Calculated properties

trigonal LaNbO3 (P-3); r2SCAN; formation energy -3.16 eV/atom
triclinic CuCoScF7 (P-1); r2SCAN+U (remark: the magnetic order is undecided); magnetic moment 0.10 μB/atom
tetragonal CaSnN2 (I-42d); r2SCAN+rVV10; energy above competing phases 74 meV/atom
Co2Au2Se5 (P21/m); r2SCAN+rVV10; volume 20.1 Å³/atom
orthorhombic ferric selenide (Cmc21); a study of an altermagnet's splitting in HSE06 (with r2SCAN's k-mesh correction) (remark: from a coarse k-mesh); mean altermagnetic splitting in HSE06 0.045 eV
rhombohedral Sr3YSb3 (R3), NSP calculation; r2SCAN; density 5.06 g/cm³; cohesive energy 3.74 eV/atom
rhombohedral aluminium monofluoride (R-3); r2SCAN; density 2.94 g/cm³; energy above competing phases 70 meV/atom; cohesive energy 4.75 eV/atom; states at Fermi level 0.14 per eV per atom
TaMoO (P21/c); r2SCAN; calculated band gap 0.00 eV
orthorhombic Ga2IrO6 (P21212); HSE06; calculated least direct gap 1.37 eV
tetragonal MnCuBi (P4/nmm); r2SCAN; volume 19.6 Å³/atom
Na4MgWO6 (C2); r2SCAN+rVV10; calculated band gap 3.99 eV
LiCoRuO4 (P4122); r2SCAN+U; bulk modulus 133 GPa
orthorhombic SrW4Ge (Pmma); r2SCAN (remark: the magnetic order is undecided); magnetic moment 0.02 μB/atom
Lu4FeVO10 (P1); r2SCAN+U; magnetic moment 0.00 μB/atom
triclinic CaNiMoO4(O2) (P-1); r2SCAN+U; largest atomic moment 1.65 μB; magnetisation 0.00 T; lead of parallel spins over the best other order -23 meV per magnetic atom
orthorhombic MnCo3 (Immm), (100) surface plane; r2SCAN; surface energy 2.54 J/m2
monoclinic La2Mg3N4 (P21/m); r2SCAN; volume 15.3 Å³/atom
tetragonal Ta24Os5Au3 (P4/mmm); r2SCAN; bulk modulus 238 GPa
monoclinic V2Mn3C3 (C2/m), (10-1) surface plane; r2SCAN; surface energy 1.49 J/m2
monoclinic SrCaFe2As3P (Pm), double counting: fixed, bands: pbesol, kelvin: 600; PBEsol+DMFT at 600 K with a fixed double counting; magnetic ions' share of the states at the poorer edge of the gap by DMFT, taken as 0 if there is no gap or a wide band sets it 0.00 %
Sr2HI2 (P-4m2); rev-vdW-DF2; volume 30.4 Å³/atom
tetragonal ferrous sulfide (P4/nmm); PBEsol; bulk modulus 41 GPa [observed: FeS (troilite, P-62c): bulk modulus = 82 GPa (single crystal, 298 K, DAC XRD compression)]
orthorhombic Co2Ni4N (Cmmm); r2SCAN; bulk modulus 208 GPa
cubic germanium(IV) fluoride (I-43m); r2SCAN; magnetic moment 0.00 μB/atom
Ni2WO6 (C2/c); r2SCAN+U; formation energy -1.31 eV/atom
Li3FeN2 (Cmce); r2SCAN; calculated band gap 1.55 eV
Y2Ni2O5 (P21/c); r2SCAN+U; formation energy -2.59 eV/atom
monoclinic trititanium pentaoxide (Cc); r2SCAN+U; volume 10.9 Å³/atom [observed: Ti3O5 (Cmcm): volume = 10.77 Å³/atom (diffraction)]
tetragonal Ba2SiP4 (I-42d); r2SCAN; shear modulus 31 GPa; Young's modulus 77 GPa
Si3PCl (P21/m); r2SCAN+rVV10; calculated band gap 1.32 eV
hexagonal magnesium metagermanate (P63/mmc); a fit to the RPA's screening (on r2SCAN's bands); inverse range of the screening 1.44 Å⁻¹
monoclinic NbVSe6 (Pm); r2SCAN+rVV10; density 6.10 g/cm³; energy above competing phases 40 meV/atom; cohesive energy 4.18 eV/atom; states at Fermi level 0.25 per eV per atom